DFT results

La₂Ti₂O₅Se₂ (I4/mmm, No. 139) by B3PW91 -> calculated minimum direct energy gap 1.654 eV, median energy of optical excitations 6.736 eV
PbCdSn₂TeSe₃ (Fmmm, No. 69) by HSE06 -> calculated band gap 0.00 eV
Sr2TeSe2 (I4/mmm) by MACE-MPA-0 (machine-learned potential) (remark: without LO-TO splitting) -> highest-frequency Γ mode without LO–TO splitting 175 1/cm
IrRu4Ni3 (P2/m) by vdW-DF3-opt2 -> atomic volume 12.7 Å3/atom
FeSi-type RuSi, +2.4% [110] uniaxial strain, lateral dimensions fixed by HSE06 -> calculated minimum direct energy gap 0.844 eV, E_strained − E_unstrained 9.536 meV per atom, uniaxial stress (tension positive) 9.627 GPa; vs experimental value: unstrained RuSi (P213): band gap = 0.31 eV (activated resistivity)
HP1-SiS2 (P21/c), -3.6% uniaxial strain along [001] by r2SCAN+D3(BJ) -> E_strained − E_unstrained 5.252 meV per atom, uniaxial stress (tension positive) -1.897 GPa
Ag₂Al (Cmmm, No. 65), uniaxially strained by +0.5% along [010] by EAM (force field) (remark: doubtful: it relaxed to a cell whose proportions differ from the given one's by over 8%) -> E_strained − E_unstrained 0.068 meV per atom, uniaxial stress (tension positive) 0.261 GPa
PdGeS (Pca2₁, No. 29), +0.75% (010) biaxial strain by PBEsol -> atomic volume 17.0 Å3/atom
SrMnGa₃ (Pm3̄m, No. 221) by PBE0-1/3 -> net magnetic moment μ 0.00 μ_B/atom
TaPt₂Al₂Ge (I4/mmm, No. 139) by r2SCAN -> electronic density of states near the Fermi level (within about 0.4 eV) 0.376 states/eV per atom
In3GaTe3Se (Cm), +1.5% uniaxial strain along [010], other dimensions held by LDA -> electronic density of states near the Fermi level (within about 0.2 eV) 0.418 states/eV per atom
MoSn₂S₄Se₂ (C2/m, No. 12), -2% (001) biaxial strain by rev-vdW-DF2 -> electronic density of states near the Fermi level (within about 0.2 eV) 0.415 states/eV per atom, degree of spin polarisation around E_F 32.52 %, maximum atom-resolved spin moment 0.687 μB, E_strained − E_unstrained 7.467 meV per atom, ⟨σ_∥⟩ (tension positive) -2.738 GPa
TaAgCu₄ (F4̄3m, No. 216) by optB86b-vdW -> calculated band gap 0.00 eV
delta-TaN (Fm3̄m, No. 225) by AM05+SOC -> electronic density of states near the Fermi level (within about 0.2 eV) 0.402 states/eV per atom, average electron speed at the Fermi level 9.453 10⁵ m/s
ZrTa2SnSe8 (P2/m) by SCAN+rVV10 -> formation energy from the elements -0.85 eV/atom
MgAu₅Ag₂ (I4/mmm, No. 139), -0.75% (100) biaxial strain by r2SCAN -> electronic density of states near the Fermi level (within about 0.2 eV) 0.276 states/eV per atom, E_strained − E_unstrained 0.599 meV per atom, ⟨σ_∥⟩ (tension positive) -0.714 GPa
B1 YN, uniaxially strained by +1.5% along [001] by r2SCAN -> atomic volume 14.8 Å3/atom; vs experimental value: unstrained YN (Fm-3m): volume = 14.50 Å³/atom (diffraction)
BaSrMg₂In₆ (C222, No. 21), -4.5% (001) biaxial strain, out-of-plane dimension fixed by r2SCAN -> electronic density of states near the Fermi level (within about 0.2 eV) 0.278 states/eV per atom, E_strained − E_unstrained 42.92 meV per atom, ⟨σ_∥⟩ (tension positive) -5.974 GPa
KRb5Cu2Br4 (C2/m) by PBEsol -> softest optical mode frequency at q = 0 (negative if unstable) 39.92 1/cm, relative permittivity ε_r (electronic contribution, averaged over directions) 3.234, orientationally averaged refractive index in the long-wavelength limit 1.798
CsGeSb (P6₃mc, No. 186) by TPSS -> atomic volume 37.1 Å3/atom
CdBr3 (C2) by TASK (remark: doubtful) -> CBM effective mass 3.61 m0
OsInO₄ (P2₁/c, No. 14) by PBEsol (remark: doubtful: two programs disagree under PBEsol) -> formation energy from the elements -1.25 eV/atom
CdHfO3 (R3c), R3 order with 100% unlike pairs by RPA@r2SCAN -> energy difference ΔE with respect to the R3̄ ordered configuration -13.04 meV per atom
AuCu₃ (Pmm2, No. 25) by r2SCAN -> electronic density of states near the Fermi level (within about 0.2 eV) 0.314 states/eV per atom, G_VRH 42.00 GPa, Young's modulus (Voigt–Reuss–Hill average) 115.7 GPa, Poisson's ratio (Hill) 0.377, polycrystalline longitudinal sound velocity 4.179 km s⁻¹, polycrystalline transverse sound velocity 1.857 km s⁻¹; vs experimental value: AuCu3 (fcc, Fm-3m): Young's modulus = 114.74 GPa (polycrystal)